With PET-MAD-S 1.6+D3(BJ) (machine-learned potential), we obtain for Ba$_5$Sb$_4$O$_{15}$ [P$\bar{3}$m1] an isotropic shear modulus μ (Hill approximation) of 62.74 GPa, a Young's modulus (Voigt–Reuss–Hill average) of 160.0 GPa, a single-crystal elastic constant C11 of 233.4 GPa, a single-crystal elastic constant C12 of 76.36 GPa, a single-crystal elastic constant C13 of 65.82 GPa and a single-crystal elastic constant C33 of 190.2 GPa.
With hybrid DFT (HSE06), we obtain for V$_2$W$_2$CN [I$\bar{4}$m2] (on the lattice of Ti2W2CN) an average DOS within approximately ±0.2 eV of the Fermi level of 0.518 states/eV per atom.
Calculations on SnGeSi$_4$ [I$\bar{4}$m2] (+2.4% shear strain between [110] and [001]) with PET-OMAD-S (machine-learned potential) yield an average lattice thermal conductivity at room temperature of 26.58 W/(m K), a 300 K lattice thermal conductivity (LTC) transverse to the c axis of 30.85 W/(m K), a lattice thermal conductivity κ$_L$ along c at room temperature of 18.04 W/(m K) and an average κ$_L$ at room temperature (isotopically pure) of 29.14 W/(m K).
Calculations on Rb2TlKH4 [Cmmm] with rev-vdW-DF2 yield a bulk modulus B$_0$ of 17 GPa.
With r2SCAN-L, we obtain for CaZnSn [P6$_3$/mmc] (remark: doubtful: it includes the strain energy of another functional's geometry) a heat of formation of -0.53 eV atom⁻¹.
With DFT (PBEsol), we obtain for BeZn3SeTe3 [Pmm2] an average volume per atom of 24.9 A^3/atom.
Calculations on macedonite (PbTiO$_3$) (+3% biaxial strain in the (110) plane) with DFT (r2SCAN) yield a calculated direct band gap of 2.970 eV.
Calculations on Gd$_2$MnCo$_2$ [Immm] with HISS (remark: not the ground state; doubtful: it relaxed to a cell whose proportions differ from the given one's by over 8%) yield an average DOS within approximately ±0.2 eV of the Fermi level of 0.525 states/eV per atom, a near-E$_F$ spin polarization of 25.07 % and a largest local magnetic moment (spin contribution) of 7.142 Bohr magnetons.
Calculations on IrN$_2$ [P2$_1$/c] (+2.4% uniaxial strain along [010]) with SevenNet-l3i5 (machine-learned potential) yield a strain energy E$_s$ of 8.159 meV per atom and a uniaxial stress σ (positive in tension) of 11.43 GPa.
Calculations on CaF2 [Fm-3m] with HSEsol yield a calculated direct band gap of 9.574 eV. In experiments on it, the smallest direct gap is 12.1 eV (far-UV reflectance).
With DFT (PBEsol), we obtain for AuCuGa [P3m1] (remark: without LO-TO splitting) an ω$_{max}$(Γ) of 192 1/cm.
Calculations on K2Pt [Fm-3m] with DFT (r2SCAN) yield a calculated direct band gap of 1.600 eV.
With hybrid DFT (HSE06), we obtain for Sn2Zn3O5 [R3m] an average volume per atom of 14.9 A^3/atom.
Calculations on CsRbAu$_2$Te$_2$Se$_4$ [C2] (+0.5% uniaxial strain along [100]) with HISS yield a calculated band gap E$_g$ of 2.01 eV.
With DFT (PBEsol), we obtain for KAu3S2 [P-3m1] a hole effective mass m$_h$* harmonically averaged over directions of 0.359 m_e, an isotropic shear modulus μ (Hill approximation) of 6.04 GPa, a Young's modulus (Voigt–Reuss–Hill average) of 16.12 GPa, a single-crystal elastic constant C11 of 29.25 GPa and a single-crystal elastic constant C12 of 18.98 GPa.
With vdW-DF2, we obtain for Hf$_2$ZrN$_2$ [C2/m] an average DOS within approximately ±0.4 eV of the Fermi level of 0.404 states/eV per atom.
Calculations on Cu2CdSnSSe3 [Cm] with hybrid DFT (HSE06) yield a hole effective mass m$_h$* harmonically averaged over directions of 0.250 m_e.
With DFT (r2SCAN), we obtain for Sr2ThLi2Te5 [C2/m] a static relative permittivity of 15.1.
With PBEsol+DMFT, we obtain for ZrNiAuAl [P$\bar{6}$m2] a maximum PM-phase persistent d-shell moment of 0.078 Bohr magnetons, a largest instantaneous d-shell moment m$_{inst}$ of 1.004 Bohr magnetons and a quasiparticle mass enhancement of 1.157.
Calculations on TiAuIn$_2$ [P4/mmm] with MACE-MPA-0 (machine-learned potential) yield an average volume per atom of 19.5 A^3/atom.
With AM05+SOC, we obtain for TaZnAl$_2$ [I4/mmm] an average DOS within approximately ±0.2 eV of the Fermi level of 0.393 states/eV per atom and an average v$_F$ of 4.728 10⁵ m/s.
With rVV10, we obtain for YFCl$_2$ [P6$_3$/mmc] an average volume per atom of 21.3 A^3/atom.
Calculations on Pd3PtAu2In6 [Immm] with DFT (r2SCAN) yield a heat of formation of -0.40 eV atom⁻¹.
Calculations on Ta$_4$NiCo [I422] (+1.5% uniaxial strain along [001], other dimensions held) with BEEF-vdW yield an average DOS within approximately ±0.2 eV of the Fermi level of 0.979 states/eV per atom, a strain energy E$_s$ of 3.985 meV per atom and a uniaxial stress σ (positive in tension) of 5.473 GPa.